Computed values

Q: What does rigid-ion Morse (force field) give for rock-salt SrO (Fm-3m)?
A: The volume is 17 Å³ per atom.
Experimentally, it has a volume of 17.19 Å³/atom (298 K, diffraction).

Task: estimate the r2SCAN meta-GGA result for rock-salt CsF (Fm-3m).
Answer: volume 27 Å³ per atom
Experiment gives it a volume of 27.11 Å³/atom (diffraction).

Q: What does EAM (force field) give for Al₃CoTi (P3m1)?
A: The volume is 17 Å³ per atom.

Q: What does GGA-PBE give for GeMoSi (I4mm)?
A: The volume is 14 Å³ per atom.

Q: What does SCAN give for caesium silver bismuth chloride double perovskite (Fm3̄m)?
A: The volume is 31 Å³ per atom.
Experiment gives it a volume of 31.43 Å³/atom (293 K, diffraction).

Q: What does AM05 give for CuAu-ordered In₀.₅Ga₀.₅P?
A: The volume is 23 Å³ per atom.

Task: estimate the GGA-PBEsol result for Al2BAs3 (P3m1).
Answer: volume 20 Å³ per atom

Q: What does rSCAN give for GaN₂Y (P4̄m2) (at a pressure of 5 GPa)?
A: The volume is 14 Å³ per atom.

Q: What does GGA-PBEsol give for L10 titanium monoaluminide?
A: The volume is 16 Å³ per atom.

Q: What does GGA-PBEsol give for wurtzite boron monophosphide (P6₃mc)?
A: The volume is 12 Å³ per atom.
When BP (F-43m) is measured, the volume is 11.77 Å³/atom (diffraction).

Q: What does r2SCAN+D3(BJ) give for B2NP (Cm) (+1.5% uniaxial strain along [010])?
A: The volume is 10 Å³ per atom.

Task: estimate the GGA-PBEsol result for antifluorite disodium telluride (-2.4% isotropic strain within the (001) plane).
Answer: volume 31 Å³ per atom
Experiment gives unstrained Na2Te (Fm-3m) a volume of 32.42 Å³/atom (diffraction).

Q: What does GGA-PBE give for CuAu-ordered InGaSb2 (P-4m2)?
A: The volume is 33 Å³ per atom.

Q: What does optB86b-vdW give for Cu3Au-type Cu₃Pd (+0.8% isotropic strain within the (001) plane)?
A: The volume is 13 Å³ per atom.
Measurements on unstrained Cu3Pd (Pm-3m) find a volume of 12.56 Å³/atom (diffraction).

Q: What does GGA-PBEsol give for CdPbSe₂ (P4̄m2)?
A: The volume is 33 Å³ per atom.

Task: estimate the Tersoff (force field) result for zinc-blende gallium(III) arsenide (F4̄3m) (-1.2% isotropic strain within the (001) plane).
Answer: volume 22 Å³ per atom
Measurements on unstrained GaAs (F-43m) find a volume of 22.59 Å³/atom (diffraction).